Computed values

perovskite O3ScV, under uniaxial strain of +1% in the [010] direction, other dimensions fixed | HSE06 hybrid DFT | theoretical band gap: 2.4 eV
I6NbV (No. 162) | LAK (remark: doubtful: it includes the strain energy of another functional's geometry) | formation energy: -0.9 eV/atom
GaInSSe (No. 186) | r2SCAN+D3(BJ) | hole mass (harmonic mean over directions): 0.358 m_e
L10 CoPt (No. 123) | WC | magnetic moment: 1.1 μB/atom [expt.: net moment = 1.2 μB/atom]
Al2BIn3P6 (No. 156), at 1.5 GPa | MACE-MPA-0 (machine-learned potential) | volume: 22 Å³/atom
Cu5U (No. 216) | r2SCAN meta-GGA | formation energy: 0.2 eV/atom
VMo3SSe7 (P3m1) | r2SCAN meta-GGA | magnetic moment: 0.1 μB/atom
Co2MnPd2 (No. 107) | HISS | theoretical band gap: 0.0 eV
AsBrPo (No. 156) | TASK | hole mass (harmonic mean over directions): 0.251 m_e
In3TiSn2N2 (P3m1) | rev-vdW-DF2 (remark: doubtful: it includes the strain energy of another functional's geometry) | formation energy: -0.2 eV/atom
LiBaH3 (Pm-3m) | GGA-PBEsol | volume: 12 Å³/atom
MoNb2P5Ta2 (No. 187), P-6m2 ordering, 20% unlike pairs | AM05 | density of states within about 0.4 eV of the Fermi level: 0.306 states/eV per atom
AgIn4Ni7 (No. 44), at 7.5 GPa | GGA-PBEsol | volume: 13 Å³/atom
Hg2PbTe3 (No. 164), at 3 GPa | GGA-PBEsol | theoretical band gap: 0.0 eV
C4GeSn (No. 8) | r2SCAN meta-GGA | density: 5.508 g/cm³ | mean distance to the nearest neighbour: 1.700 Å | lattice constant a: 9.180 Å | lattice constant b: 2.756 Å | lattice constant c: 5.973 Å | β of the conventional cell: 107.2 °
B8 AlAs, (0001) biaxial strain, ε = -2% | DFT-LDA (remark: doubtful) | energy relative to the unstrained cell: 6.931 meV/atom